optB88-vdW run on Mn2FeB2 (space group Cmmm) finished: net spin moment = 1.10 μB per atom
DFT-r2SCAN run on Zr3Au2In (space group P4/mmm) finished: a-axis lattice constant = 3.140 angstrom, lattice parameter c = 12.38 angstrom, volumetric mass density = 10.64 g cm⁻³, average nearest-neighbour interatomic distance = 3.000 angstrom
DFT-r2SCAN run on NaAgHgGeSSe3 (space group P1), (010)-plane biaxial strain: -2% (remark: without LO-TO splitting) finished: highest optical phonon frequency at Γ = 368 cm^-1
PET-OMat-S (machine-learned potential) run on Ba2Ni2In (space group R-3m), under 1 GPa finished: lowest zone-center optical phonon frequency (negative if imaginary) = 34.56 cm^-1
DFT (LDA) run on BaSrBiF (space group P4/nmm) finished: ΔEf = -2.04 eV/atom
DFT-r2SCAN run on Ag2MnSnS4 (space group I-42m) finished: ω_max(Γ) of the simulation cell = 374.8 cm^-1, maximum site-projected spin moment = 4.360 Bohr magnetons
DFT-PBEsol run on VW2 (space group C2/m) (remark: without LO-TO splitting) finished: highest optical phonon frequency at Γ = 295 cm^-1
DFT-r2SCAN run on Zn2SeS (space group P-4m2), 1 + 1 superlattice (remark: doubtful) finished: mean κ_lat (T = 300 K) = 18.79 W m⁻¹ K⁻¹
vdW-DF run on LiMg (space group P-6m2) finished: density of states within about 0.2 eV of the Fermi energy = 0.478 states/eV per atom, isotropically averaged Drude plasma energy = 7.061 eV, ab-plane unscreened plasma frequency = 7.499 eV, Drude plasma frequency for light polarized along c = 6.090 eV, ρ0λ averaged over transport directions = 9.366 10⁻¹⁶ Ω m², basal-plane ρλ = 8.316 10⁻¹⁶ Ω m²
PET-MAD-S 1.6 (machine-learned potential) run on Sr2CdSb2 (space group Cmc21), ε = +1% along [001], all other strain components zero (remark: without LO-TO splitting) finished: highest optical phonon frequency at Γ = 157 cm^-1
PET-MAD-S 1.6 (machine-learned potential) run on KPH2 (space group Imm2) finished: lowest zone-center optical phonon frequency (negative if imaginary) = 109.8 cm^-1
DFT-r2SCAN run on NaCdIrH6 (space group F-43m) finished: theoretical direct gap Eg,dir = 4.202 eV
DFT-PBEsol run on SrTiGe (space group P4/nmm), on the lattice of SrMnGe finished: density of states within about 0.2 eV of the Fermi energy = 1.149 states/eV per atom, spin polarization around the Fermi energy = -15.72 %, maximum site-projected spin moment = 0.476 Bohr magnetons
DFT-PBEsol run on TiIrCoGe (space group I-4m2), +2% uniaxial strain along [001], other dimensions held finished: total energy per atom referenced to zero strain = 5.824 meV/atom, σ_uniaxial (tensile > 0) = 7.027 GPa
PBEsol+DMFT run on W2CrSe4Te2 (space group P3m1), uniaxial [0001] strain of -2.4% (remark: not the ground state) finished: highest long-lived on-site d-electron moment in the paramagnetic (PM) phase = 0.174 Bohr magnetons, instantaneous d-shell moment (maximum over sites) = 2.125 Bohr magnetons
DFT-HSE06 run on HfTi3C2As2 (space group P3m1) finished: theoretical band gap = 0.00 eV
DFT-PBEsol run on Ga3N2As (space group P3m1), (10-10)-plane biaxial strain: +1% finished: lowest zone-center optical phonon frequency (negative if imaginary) = 33.85 cm^-1
DFT-PBEsol run on VNbCSn (space group P-6m2) finished: intrinsic resistivity at 300 K = 19.3 μΩ·cm
PET-MAD-S 1.6+D3(BJ) (machine-learned potential) run on CsRb2Ir3S6 (space group Cm) finished: lowest zone-center optical phonon frequency (negative if imaginary) = 71.90 cm^-1
PET-OMat-S+D3(BJ) (machine-learned potential) run on β-cristobalite SiO2 (space group I-42d), [110]–[001] shear strain: +1.5% (remark: without LO-TO splitting) finished: highest optical phonon frequency at Γ = 1082 cm^-1; vs experimental value: unstrained SiO2 (rutile (stishovite), P42/mnm): highest zone-centre phonon = 967 cm⁻¹ (Raman scattering)
r²SCAN+SOC run on Al5P2As2Bi (space group R3m), (0001) in-plane biaxial strain of -1.5%, no out-of-plane cell relaxation finished: theoretical band gap = 0.00 eV
DFT-r2SCAN run on BaAgAuF6 (space group C2) finished: mean atomic volume = 17.3 Å³ per atom
r²SCAN+D3(BJ) run on Ba2CuZn (space group R3m) finished: single-crystal elastic constant C13 = 8.28 GPa, single-crystal elastic constant C33 = 20.47 GPa, single-crystal elastic constant C44 = 3.39 GPa, polycrystalline Poisson's ratio ν (Hill average) = 0.351, longitudinal sound speed in the polycrystalline material = 2.220 km s⁻¹, transverse acoustic velocity vT in polycrystalline form = 1.063 km s⁻¹
DFT-PBEsol run on Co3NiGa4Ge4 (space group I-42m) (remark: not the ground state) finished: ΔEf = -0.27 eV/atom
G0W0+BSE run on Al3InN4 (space group P-43m) finished: refractive index at 589 nm including excitonic effects = 2.236
DFT-r2SCAN run on Na3VO8 (space group I-42m) finished: mean electronic dielectric constant ε∞ = 2.996, orientationally averaged refractive index in the long-wavelength limit = 1.731
DFT-r2SCAN run on Ca8Pd3Au (space group P422) (remark: doubtful: the k-mesh, or the interpolation on it, may be too coarse) finished: a-axis lattice constant = 7.141 angstrom, lattice parameter c = 6.606 angstrom
rVV10 run on KH2I (space group Pmmn) finished: mean atomic volume = 26.7 Å³ per atom
DFT-HSE06 run on LaZr3 (space group Cmmm) finished: mean atomic volume = 25.6 Å³ per atom
DFT-HSE06 run on RuNiZn2 (space group P4/mmm) finished: density of states within about 0.2 eV of the Fermi energy = 0.677 states/eV per atom, ⟨vF⟩ = 4.269 10⁵ m/s, single-crystal elastic constant C11 = 168.9 GPa, single-crystal elastic constant C12 = 191.0 GPa, single-crystal elastic constant C13 = 153.3 GPa, single-crystal elastic constant C33 = 218.8 GPa
r²SCAN+D3(BJ)-ATM run on Zr3HfN4 (space group Pmm2) finished: mean atomic volume = 11.9 Å³ per atom
DFT-PBEsol run on PdZn3 (space group P63/mmc) finished: intrinsic resistivity at 300 K = 7.4 μΩ·cm